Computed values

| formula | symmetry | system | method | remark | result | observed |
|---|---|---|---|---|---|---|
| CaNb2O6 | Pbcn | +0.75% biaxial strain in the (001) plane | DFT-LDA | - | computed Eg 3.69 eV | - |
| ordered Zr0.5Ti0.5Se2 | - | ultrathin sheet, both in-plane lattice constants changed by +0.5% | DFT (PBEsol) | - | strain energy Es 0.458 meV atom⁻¹; mean in-plane 2D stress (positive = tensile) 0.410 N/m | - |
| Ge3SSe2 | P-3m1 | - | PET-MAD-S 1.6 (machine-learned potential) | - | polycrystalline shear modulus in the Voigt-Reuss-Hill approximation 36.17 GPa; aggregate Young's modulus Y (VRH) 89.66 GPa; elastic constant C11 103.5 GPa; elastic constant C12 26.38 GPa; elastic constant C13 42.65 GPa; elastic constant C33 85.72 GPa | - |
| Mo2SSe2Te | P3m1 | P3m1 order with 23% unlike pairs | MACE-MPA-0+D3(BJ) (machine-learned potential) | - | relative energy taking the P3m1 atomic ordering with 31% unlike-species pairs as zero -2.690 meV atom⁻¹ | - |
| indium aluminum gallium nitride (InAlGaN3) | Cm, No. 8 | - | DFT (PBE) | - | computed Eg 1.20 eV | - |
| zinc chromite | I4_1/amd, No. 141 | - | DFT (PBE) | - | calculated density 5.243 g/cm3; ⟨dNN⟩ 1.992 Å; a-axis length 5.967 Å; unit-cell parameter c 8.303 Å; average nearest-neighbor distance at the 4-coordinate Zn site 1.987 Å | a = 5.889, c = 8.317 Å (6.9 K, synchrotron X-ray powder diffraction); ZnCr2O4 (cubic, Fd-3m): density = 5.3 g/cm³ (288 K) |
| spinel magnesium thioaluminate | - | (001)-plane biaxial strain: +0.5% | DFT (PBEsol) | - | calculated density 2.606 g/cm3; ⟨dNN⟩ 2.416 Å; shortest Al nearest-neighbour distance 2.420 Å; longest Al bond length in the first coordination shell 2.431 Å; out-of-plane strain normal to (001) -0.673 % | - |
| ordered Sn0.25Ge0.625Si0.125 | P3m1, No. 156 | +1.5% strain applied along the [0001] axis | PET-OMat-S (machine-learned potential) | - | mean atomic volume 26.8 Å³ per atom | - |
| Hf3GeO8 | P-43m | - | DFT (PBE) | - | mean atomic volume 10.8 Å³ per atom | - |
| Ge2PBr | - | ultrathin sheet | optB88-vdW | doubtful: the gap is so narrow that the bands may be crossed or inverted | computed smallest direct gap 0.641 eV | - |
| calcium monosilicide | Fm-3m, No. 225 | - | MACE-MPA-0 (machine-learned potential) | - | energy relative to the Cmcm phase 736.9 meV atom⁻¹ | - |
| ordered Mg0.5Zn0.5Cl2 | P-4m2, No. 115 | - | DFT-LDA | doubtful: it includes the strain energy of another functional's geometry | formation energy per atom -1.62 eV per atom | - |
| europium lanthanum gallium oxide (Eu3La3Ga2O10) | Fmm2, No. 42 | - | MACE-MPA-0 (machine-learned potential) | - | formation energy per atom -2.84 eV per atom | - |
| double perovskite strontium magnesium tungstate | I4/m, No. 87 | P = 20 GPa | DFT (PBE) | without LO-TO splitting | highest phonon wavenumber at q = 0 (without LO–TO splitting) 914 cm⁻¹ | Sr2MgWO6 (I4/m) at ambient pressure: highest zone-centre phonon = 857 cm⁻¹ (powder, Raman) |
| GaAlP2 | P3m1 | at 0.5 GPa | PBE+D3(BJ) | without LO-TO splitting | highest phonon wavenumber at q = 0 (without LO–TO splitting) 449 cm⁻¹ | - |
| tantalum niobium molybdenum phosphide (TaNbMo2P4) | Amm2, No. 38 | (001)-plane biaxial strain: +3% | DFT (PBE) | - | N(E) within ~0.2 eV of EF 0.521 states/eV per atom; strain energy Es 32.31 meV atom⁻¹; average of the two in-plane principal stresses (tension taken as positive) 11.03 GPa | - |